According to r²SCAN, orthorhombic WMo₂Rh₆Zn in No. 38 has a mean atomic volume of 14.2 Å³/atom.
At the r²SCAN level, Cu2ZnO4 in Imma shows a mean atomic volume of 10.2 Å³/atom.
According to r²SCAN, monoclinic Tl₆ThI₁₀ in No. 12 has a mean atomic volume of 49.3 Å³/atom.
According to r2SCAN+rVV10, rhombohedral MgTi₂S₄ in No. 160 has a mean atomic volume of 19.5 Å³/atom.
At the r2SCAN+U level, rhombohedral CuCrF₆ in No. 148 shows a mean atomic volume of 11.2 Å³/atom.
According to r2SCAN+rVV10, tetragonal ordered Cs₀.₂₅Rb₀.₇₅Cl in No. 123 has a mean atomic volume of 30.6 Å³/atom.
According to GGA-PBE, hexagonal Ti₃FeBe₃Si₂ in No. 189 has a mean atomic volume of 12.5 Å³/atom.
According to r²SCAN, RuTe2 in Pa-3 has a mean atomic volume of 22.3 Å³/atom. In the lab, it shows a volume of 21.75 Å³/atom (diffraction).
At the r²SCAN level, AgCrTe2 in R3m shows a mean atomic volume of 26.3 Å³/atom.
At the optB86b-vdW level, rocksalt SnSe in No. 225 shows a mean atomic volume of 27.1 Å³/atom. In experiments on SnSe (Fm-3m), the volume is 27.27 Å³/atom (diffraction).
According to r2SCAN+rVV10, monoclinic Rb₂AgInBr₆ in No. 14 has a mean atomic volume of 31.5 Å³/atom.
At the r²SCAN level, orthorhombic Co₂AlSi₂ in No. 63 shows a mean atomic volume of 12.1 Å³/atom.
According to r2SCAN+U, alpha-CrO₂H in No. 166 has a mean atomic volume of 8.5 Å³/atom. As measured, CrO2H (Pmn21) has a volume of 7.82 Å³/atom (diffraction).
According to r²SCAN, orthorhombic Li₃Al₂H₈(BH₄) in No. 36 has a mean atomic volume of 12.6 Å³/atom.
According to GGA-PBE, Mn2FeGaC in P4/mmm has a mean atomic volume of 10.9 Å³/atom.
At the r²SCAN level, cubic CaHo₂O₄ in No. 227 shows a mean atomic volume of 15.5 Å³/atom.